Calculated properties

According to DFT-PBEsol, CrNa2O4 (Cmcm) has a directionally averaged hole effective mass (harmonic mean) of 3.371 mₑ.

According to MACE-MPA-0 (machine-learned potential), RuMo (P-6m2) (-3.6% equibiaxial strain in (0001), other strain components zero) has a strain-induced change in total energy of 87.51 meV atom⁻¹ and an average in-plane normal stress (+ tensile, − compressive) of -30.27 GPa.

At the DFT (LDA) level, BaSrHfZrO6 (P2/m) (at 4 GPa) shows a directionally averaged hole effective mass (harmonic mean) of 1.206 mₑ.

According to DFT (r2SCAN), zinc-blende GaSb (+1% isotropic strain within the (001) plane) has a strain-induced change in total energy of 1.405 meV atom⁻¹ and an average in-plane normal stress (+ tensile, − compressive) of 0.902 GPa.

At the MACE-MPA-0 (machine-learned potential) level, ordered Hf0.5Ti0.5Si2 (Amm2) shows a formation enthalpy of -0.57 eV atom⁻¹.

According to HSE06@PBE, SnMgSSe (R3m) has a calculated Eg (direct) of 1.107 eV.

At the DFT-PBE level, HfGeSiSe6 (P2) shows a mass density of 3.627 g/cm3, a mean nearest-neighbor separation of 2.359 Å, an a-axis lattice constant of 6.939 Å, a b of 7.868 Å, a lattice constant c of 7.131 Å and a cell angle beta (conventional cell) of 117.7 °.

According to DFT-PBE, GaInMn6C2 (P4/mmm) has a formation enthalpy of -0.07 eV atom⁻¹.

According to DFT-PBE, marcasite-type OsP2 (Pnnm) has an effective mass of electrons of 0.81 mₑ.

At the rSCAN level, CuAuCo (P3m1) (under 5 GPa) shows a net spin moment of 0.00 Bohr magnetons per atom.

At the PET-OMat-S (machine-learned potential) level, CrTi2Hf2C5 (R-3m) shows an elastic constant C44 of 163.9 GPa.

According to DFT-PBE, hcp Co (-4.5% equibiaxial strain in (0001), other strain components zero) (remark: without LO-TO splitting) has a maximum zone-center phonon frequency (no LO-TO splitting) of 281 cm^-1.

According to RPBE, ordered W0.75Mo0.25 (P2/m) has a calculated band gap of 0.00 eV.

According to DFT-PBE, TiTaGeSi3 (C2) (-3.6% biaxial strain in the (100) plane) has a volume of 14.1 Å³ per atom.

At the DFT-PBEsol level, Al6P5N (P31m) shows an ε(0) of 11.4.

Experiment gives CrCuS2 (R3m) a band gap of 0.83 eV (nanostructure, UV-vis-NIR absorption). At the hybrid DFT (HSE06) level, CrCuS2 (P-3m1) shows a calculated band gap of 1.20 eV.